Calculated properties

At the MACE-MPA-0 (machine-learned potential) level, tetragonal BaPb3Ti4O12 in I4mm shows a formation energy from the elements of -2.67 eV atom⁻¹.

According to revPBE, the (10-10) surface plane of hexagonal ZrN (zirconium(III) nitride) in P63/mmc (11.0 Å thick layer) has an electronic DOS in a window of about ±0.2 eV centered on the Fermi energy of 0.402 states/eV per atom.

At the PBE level, the (1 1 0) surface plane of chalcopyrite CGSe (6.0 Å thick layer) shows a surface formation energy of 0.30 J/m2.

According to r2SCAN+rVV10, rhombohedral Al4P2AsSb in R3m has a calculated band-gap energy of 0.54 eV.

According to MACE-MPA-0 (machine-learned potential), Sb incorporated on the Si sublattice (Sb_Si) (site 4 of 7) in monoclinic GeSi7 in P21/m (1 out of 28) has a substitutional energy of 0.67 eV.

According to PBE, trigonal Ni2In3 in P-3m1 has an electronic DOS in a window of about ±0.4 eV centered on the Fermi energy of 0.363 states/eV per atom.

At the LDA level, the (1 1 0) surface plane of chalcopyrite copper indium selenide (6.2 Å thick layer) shows an ionization energy of 5.25 eV. In experiments on CuInSe2 (I-42d), the ionisation energy is 5.65 eV (single crystal, (011) face, photoelectron spectroscopy).

According to PBE, hexagonal ScTe (scandium monotelluride) in P63/mmc has an electronic DOS in a window of about ±0.4 eV centered on the Fermi energy of 0.643 states/eV per atom.

According to r2SCAN+D3(BJ)-ATM, orthorhombic HfTiN2 in Pmmn has a min. optical phonon freq. at Γ (imag. as negative) of 145.7 cm⁻¹.

According to PBE, a neutral Br monovacancy (V_Br) in a sheet of CaBr2 (calcium dibromide) (36-atom supercell, Br-rich conditions) has an E_form of 4.08 eV.

According to CHGNet 0.3.0 (machine-learned potential), Zr2HfTiO8 in P1 has an excess enthalpy over a mechanical mixture of Pc ZrTiO4 and Pc ZrHfO4 of 7.620 meV/atom.

According to PBE, a neutral Te monovacancy (V_Te) (3-fold site) in rhombohedral GeSb2Se2Te2 in R3m (28-atom host supercell, chemical potentials taken from the elemental phases) (remark: doubtful: it includes the strain energy of another functional's geometry) has an E_form of 1.38 eV.

At the EAM (force field) level, the (1 1 1) surface plane of α-aluminium (11.5 Å thick layer) shows a surface formation energy of 0.87 J/m2. In experiments on Al (Fm-3m), the mean surface energy is 0.98 J/m² (solid-vapor surface).

According to r2SCAN, PdAs2 in Pa-3 has a formation energy from the elements of -0.36 eV atom⁻¹.

At the optB88-vdW level, a neutral S monovacancy (V_S) (site 2 of 2) in 4H-stannic sulfide (24-atom supercell, S-rich conditions) shows an E_form of 1.39 eV.

At the PBE level, the (11-20) surface plane of hexagonal CaEu in P-6m2 (9.7 Å thick layer) shows a surface formation energy of 0.51 J/m2.